Calculated properties

According to LAK, a sheet of MoSSe (remark: doubtful) has an electron affinity (EA) of 3.95 eV.
According to MACE-MPA-0 (machine-learned potential), monoclinic Sn1 Te2 Zn1 (Cm, #8) has an atomic volume of 29.2 Å³ per atom.
At the r2SCAN level, monoclinic Mo1 O4 Ta1 (P21/c, #14) (remark: doubtful: it includes the strain energy of another functional's geometry) shows an E_f of -2.43 eV atom⁻¹.
According to WC, NiCu (Pm-3m) (remark: doubtful) has a density of states within about 0.2 eV of the Fermi energy of 1.256 states/eV per atom.
According to PBE+U, Cu5FeO4 (Aea2) has a lattice parameter a of 4.695 angstrom, a unit-cell parameter b of 10.49 angstrom and a c-axis lattice parameter of 10.35 angstrom.
According to PBE, trigonal In1 N3 Sc2 (P-3m1, #164) has a density of 5.675 g/cc, an average nearest-neighbor distance ⟨dNN⟩ of 2.273 angstrom, a lattice parameter a of 3.255 angstrom, a c-axis lattice parameter of 7.870 angstrom and an average In-site bond length (6 nearest neighbors) of 2.336 angstrom.
At the MACE-MPA-0 (machine-learned potential) level, tetragonal Cu2 S4 Ti1 Zn1 (I-4, #82) shows an atomic volume of 19.4 Å³ per atom.
At the MACE-MPA-0 (machine-learned potential) level, hexagonal C1 Li6 S1 (P-6m2, #187) (under biaxial strain of +1.5% in the (0001) plane) shows an atomic volume of 12.4 Å³ per atom.
According to PBEsol, trigonal Fe2 Pt1 (P-3m1, #164) has a density of states within about 0.2 eV of the Fermi energy of 1.072 states/eV per atom, an average band velocity magnitude at EF of 2.903 10⁵ m/s, a near-EF spin polarization of -65.68 % and a maximum site-projected spin moment of 2.772 μB.
According to PBE, Ni (Fm-3m) has a Debye temperature ΘD from the average sound velocity of 484.4 K. In the lab, it shows a Debye temperature of 390 K (295 K).
At the rev-vdW-DF2 level, trigonal Si7 Sn1 (P3m1, #156) shows a density of states within about 0.2 eV of the Fermi energy of 0.095 states/eV per atom.
At the PBEsol level, an isolated sheet of Br6 Pb1 Ti1 (+3.2% uniaxial strain along the shortest lattice vector, other dimensions fixed) shows an ionization energy of 6.73 eV.
At the RPBE+D3 level, SnSiC2 (P3m1) (-1.5% biaxial strain in the (0001) plane) shows an atomic volume of 13.0 Å³ per atom.
According to PBE, trigonal Ge4 Si3 Sn1 (P3m1, #156) has an E_f of 0.07 eV atom⁻¹.
According to SevenNet-l3i5 (machine-learned potential), geversite (PtSb2) has an atomic volume of 23.4 Å³ per atom. Measurements on it find a volume of 22.28 Å³/atom (diffraction).
According to PBE+U, orthorhombic Cr2 O4 Pb1 (Ama2, #40) has a maximum site-projected spin moment of 2.960 μB.